First-principles data

When K₃SbTe₄ [I4̄3m] is calculated with PET-OMat-S (machine-learned potential), the shear modulus (VRH average) is 5.25 GPa, the E_VRH is 13.15 GPa, the C11 is 18.14 GPa, the C12 is 4.16 GPa, the C44 is 4.33 GPa and the Poisson's ratio (Voigt–Reuss–Hill average) is 0.252.
We ran PBEsol on ordered Al₀.₅Ga₀.₅P [P4̄m2] (3 + 3 superlattice) and found that its cell volume per atom is 20 A^3/atom.
When Pd₂Nb₃Zr₅ [Amm2] is calculated with PET-MAD-S 1.6 (machine-learned potential), the formation energy from the elements is -0.1 eV per atom.
When Cu₂AgPt [P4mm] is calculated with HSE06, the density of electronic states g(E) within roughly 0.2 eV on either side of the Fermi level is 0.251 states/eV per atom and the average electron speed at the Fermi level is 10.70 10⁵ m/s.
When WRb₂OCl₅ [I4mm] is calculated with MS-PBEl, the density of electronic states g(E) within roughly 0.2 eV on either side of the Fermi level is 0.459 states/eV per atom.
We ran MACE-MPA-0 (machine-learned potential) on Ir₂Nd [Fd3̄m] (remark: without LO-TO splitting) and found that its top zone-centre optical mode is 201 cm^-1.
When SrZn2Al2 [I4/mmm] (on the lattice of LaZn2Al2) is calculated with PBEsol, the density of electronic states g(E) within roughly 0.2 eV on either side of the Fermi level is 0.354 states/eV per atom, the direction-averaged Drude plasma frequency is 6.066 eV, the Drude ħω_p (ab-plane component) is 6.173 eV, the free-carrier plasma energy in the c direction is 5.846 eV, the directionally averaged resistivity–mean free path product is 12.25 10⁻¹⁶ Ω m² and the ρλ perpendicular to the c-axis is 11.73 10⁻¹⁶ Ω m².
We ran HSE12s on Zn₂Au [C2/m] and found that its cell volume per atom is 16 A^3/atom.
We ran HISS+SOC on In₂BaTeSe₃ [C2] (-1% biaxial strain in the (100) plane) and found that its computed smallest valence-to-conduction band gap at the same k-point is 2.828 eV.
When SnZr₂S₂Se₄ [P3m1] (on the lattice of Zr2TiS2Se4) is calculated with HSE06+D3(BJ), the computed band-gap energy is 0.4 eV.
We ran r2SCAN on CdSnSe2 [P4/mmm] (on the lattice of CdPbSe2) (remark: without LO-TO splitting) and found that its top zone-centre optical mode is 106 cm^-1.
We ran PBEsol on WVO₂ [R3̄m] and found that its formation energy from the elements is -1.6 eV per atom.
When GaLi₂LuS₄ [I4̄] is calculated with optB88-vdW+U, the computed smallest valence-to-conduction band gap at the same k-point is 3.151 eV.
We ran PBEsol on Nb4WMo3 [P4/mmm] and found that its cell volume per atom is 16 A^3/atom.
When Zn₃Cd₃S₂Te₄ [P3m1] (+2.25% shear strain between [1-100] and [0001]) is calculated with r2SCAN, the computed smallest valence-to-conduction band gap at the same k-point is 0.473 eV.
When ZrSe2 [R-3m] (at 1 GPa) is calculated with r²SCAN+D3(BJ), the volume change is -3.047 %.
We ran r²SCAN0 on BaAsH [R3m] and found that its computed smallest valence-to-conduction band gap at the same k-point is 2.738 eV.
When Cs2ZnF5 [P4/mmm] (+1% biaxial strain in the (001) plane) is calculated with MACE-MPA-0 (machine-learned potential), the lowest optical-branch frequency at the BZ center (negative for an imaginary mode) is -61.53 cm^-1.
We ran r2SCAN on PtPdSr₂O₆ [P312] (remark: doubtful) and found that its CBM effective mass is 1.68 m_e.
When Ti2SnC [R3m] is calculated with r2SCAN, the formation energy from the elements is -0.8 eV per atom.
We ran RS-DDH+SOC on KCl₂ [I4/mmm] and found that its computed band-gap energy is 5.1 eV.
We ran MACE-MPA-0+D3(BJ) (machine-learned potential) on GaVO4 [I-4] and found that its compression modulus is 12 GPa.
When Cs₂GeF₂Cl₄ [I4/mmm] (at 4 GPa) is calculated with HSE06+BSE, the binding energy E_bind of the lowest momentum-direct exciton is 1.243 eV and the n(589 nm) with excitonic effects is 1.811.
Measurements on In2Ba3O6 (I4/mmm) find a band gap of 2.8 eV (tetragonal, powder). We ran MS1 on In₂Ba₃O₆ [I4/mmm] and found that its computed band-gap energy is 1.2 eV.
When Ga₂ZnGeO₆ [P3̄m1] is calculated with r²SCAN+D3(BJ) (remark: without LO-TO splitting), the top zone-centre optical mode is 829 cm^-1.
We ran r2SCAN on SnSi5C2 [Amm2] and found that its formation energy from the elements is 0.4 eV per atom.
We ran PET-OMAD-S (machine-learned potential) on CoSi2 [I4/mcm] (at 4.5 GPa) and found that its lowest optical-branch frequency at the BZ center (negative for an imaginary mode) is 180.8 cm^-1.
We ran r²SCAN0 on ordered Cs₁.₅Rb₀.₅AuP [Pm] and found that its computed band-gap energy is 2.1 eV.
We ran r2SCAN on B₂PAs [P4̄m2] (+1.5% biaxial strain in the (100) plane, other dimensions held) and found that its strain energy is 7.200 meV per atom and its avg. in-plane stress (+ = tension) is 5.895 GPa.
We ran BEEF-vdW on ordered Sn₀.₁Ge₀.₃Si₀.₆ [Imm2] (+1.5% biaxial strain in the (100) plane) and found that its lowest optical-branch frequency at the BZ center (negative for an imaginary mode) is 50.40 cm^-1.
We ran vdW-DF3-opt2 on Ni₃Ti [Fmmm] and found that its density of electronic states g(E) within roughly 0.4 eV on either side of the Fermi level is 0.953 states/eV per atom.
When TlYSSe [P6̄m2] (-2.4% uniaxial strain along [0001]) is calculated with r2SCAN, the ⟨ε⊥⟩ is 0.661 %.